Computed values

PBE+U gives CsBiFe2O5 [P2/c] a largest atom-resolved magnetic moment of 3.57 μB, a magnetization of 0.00 T and an energy of the lowest non-ferromagnetic order relative to the ferromagnetic state of -308 meV per magnetic atom. r²SCAN+rVV10 gives Tl2PdBr5Cl [Cm] a ΔE_f of -0.71 eV atom⁻¹. r²SCAN+rVV10 predicts that AgBiI4 [Imma] has a ΔE_f of -0.41 eV atom⁻¹. PBE predicts that Sc2Sb [P4/nmm] has a largest atom-resolved magnetic moment of 0.25 μB, a magnetization of 0.05 T, an abs((N_↑ − N_↓)/(N_↑ + N_↓)) at E_F of 14 % and an energy of the lowest non-ferromagnetic order relative to the ferromagnetic state of 1 meV per magnetic atom. r2SCAN gives briartite (Cu2FeGeS4) a largest atom-resolved magnetic moment of 3.22 μB, a magnetization of 0.00 T and an energy of the lowest non-ferromagnetic order relative to the ferromagnetic state of -11 meV per magnetic atom. In experiments on it, the ordered moment is 3.5 μB (for Fe, give or take 0.3, at 4.2 K, by neutron diffraction, on a powder). r2SCAN predicts that CeCo2Ni2Si [Cccm] has a ΔE_f of -0.38 eV atom⁻¹. PBE linear response, mean field gives RbPdCrF6 [Amm2] (transition: Néel) a mean-field Néel temperature T_N from linear-response theory of 338 K. r2SCAN predicts that Sn3Ge2O10 [P2_1/c] has a calculated min. direct gap of 2.19 eV. r2SCAN gives FeNbO4 [Pnc2] a ρ_calc of 5.41 g/cm^3, a formation energy ΔE_cp relative to the most competing phases of 10 meV/atom and an E_coh per atom of 6.12 eV atom⁻¹. r2SCAN gives WMoCr2Rh6 [P2_1/m] a ρ_calc of 11.95 g/cm^3, a formation energy ΔE_cp relative to the most competing phases of 36 meV/atom, an E_coh per atom of 5.50 eV atom⁻¹ and a total density of states (TDOS) at E_F of 0.73 per eV per atom. r2SCAN gives MgInF3 [Pm-3m] a volume of 13.5 Å³ per atom. r2SCAN gives RbNbF6 [Fm-3m] a volume of 26.2 Å³ per atom. PBE predicts that Th3Pd3Sb4 [I-43d] has a ρ_calc of 10.19 g/cm^3, a formation energy ΔE_cp relative to the most competing phases of -160 meV/atom and an E_coh per atom of 5.12 eV atom⁻¹. r²SCAN0 gives Be2Al2O5 [C2/m] a calculated bandgap energy of 9.82 eV. r2SCAN predicts that PaP2 [C2/m] has a K_0 of 105 GPa. PBE predicts that ZrGa4 [Cmmm] has a calculated bandgap energy of 0.00 eV.